Computed values

1. Zn2Cu (P4/nmm), -1.2% biaxial strain in the (001) plane: PBEsol mean atomic volume 13.0 Å3/atom
2. MgCd4Te5 (I-4m2): PET-OMAD-S (machine-learned potential) mean atomic volume 34.1 Å3/atom
3. ZrNi4Ag (F-43m), +2.4% biaxial strain in the (001) plane: r2SCAN+SOC mean atomic volume 13.3 Å3/atom
4. cubic ScRhCuSi (F-43m): LAK mean atomic volume 14.7 Å3/atom
5. cubic Zn2PbO4 (Fd-3m): PBEsol mean atomic volume 12.2 Å3/atom
6. orthorhombic MgHg2ZnTe4 (Pmm2): PBEsol mean atomic volume 32.4 Å3/atom
7. tetragonal HfTiAu2 (P4mm), under an applied pressure of 2.5 GPa: LDA mean atomic volume 17.0 Å3/atom
8. trigonal HgAlSCl (P3m1): PET-MAD-S 1.6+D3(BJ) (machine-learned potential) mean atomic volume 25.7 Å3/atom
9. antifluorite Sr2Si: CHGNet 0.3.0 (machine-learned potential) mean atomic volume 36.6 Å3/atom; vs observed: Sr2Si (Pnma): volume 33.35 Å³/atom (diffraction)
10. rhombohedral CdZn3SeTe3 (R3m), under an applied pressure of 8 GPa: Stillinger-Weber (force field) mean atomic volume 25.3 Å3/atom
11. rhombohedral Ca2CdTeO6 (R3): SCAN+rVV10 mean atomic volume 13.1 Å3/atom
12. TiAgB (Cmcm): r2SCAN mean atomic volume 12.6 Å3/atom
13. rhombohedral Sn3NO4F3 (R3), under an applied pressure of 5 GPa: LDA mean atomic volume 13.5 Å3/atom
14. tetragonal V2Co (I4/mcm): LDA mean atomic volume 11.9 Å3/atom
15. tetragonal Ca2SeH2 (I4/mmm): HSE06 mean atomic volume 16.9 Å3/atom
16. orthorhombic Ti2Cu (Fmmm): r2SCAN mean atomic volume 15.2 Å3/atom
17. hexagonal ScAl2 (P6/mmm): HSE03 mean atomic volume 18.3 Å3/atom
18. rhombohedral Cd2HfSnO6 (R3), +1.5% isotropic strain within the (0001) plane: r2SCAN mean atomic volume 12.7 Å3/atom
19. trigonal HfTi2Ga3 (P-3m1): r2SCAN+D3(BJ) mean atomic volume 16.4 Å3/atom
20. monoclinic CaSb2 (P2_1/m): LDA mean atomic volume 26.6 Å3/atom
21. orthorhombic VWMo2Si8 (Pmmm): r2SCAN+SOC mean atomic volume 13.2 Å3/atom
22. tetragonal BaAu2BAs (I4mm): PET-OMat-S (machine-learned potential) mean atomic volume 24.2 Å3/atom
23. trigonal SiS2 (P3_221), under an applied pressure of 3 GPa: LDA mean atomic volume 18.9 Å3/atom; vs observed: SiS2 (I-42d) at ambient pressure: volume 21.34 Å³/atom (diffraction)
24. Ti2TaAl (Fm-3m): MACE-MPA-0 (machine-learned potential) mean atomic volume 16.1 Å3/atom